Simulation summary

[DFT-r2SCAN] monoclinic BaInF5 (space group P2_1/c): volume = 16.2 Å³/atom
[DFT-HSE06] monoclinic Ba2MgReN4 (space group P2_1/m): computed band gap = 0.00 eV
[DFT-r2SCAN] Fe2RhPt (space group Pmmm): electrons per atom (filled shells, Fe 3d) = 6.4, band centre from the Fermi level (filled shells, Fe 3d) = -3.79 eV, electrons per atom (filled shells, Rh 4d) = 8.4, band centre from the Fermi level (filled shells, Rh 4d) = -2.97 eV, electrons per atom (filled shells, Pt 5d) = 9.0, band centre from the Fermi level (filled shells, Pt 5d) = -4.07 eV
[DFT-HSE06] monoclinic Fe2TiO5 (space group C2/c): computed least direct gap = 3.44 eV; vs experimental value: Fe2TiO5 (alloy, Cmcm): smallest direct gap = 2.16 eV (diffuse reflectance)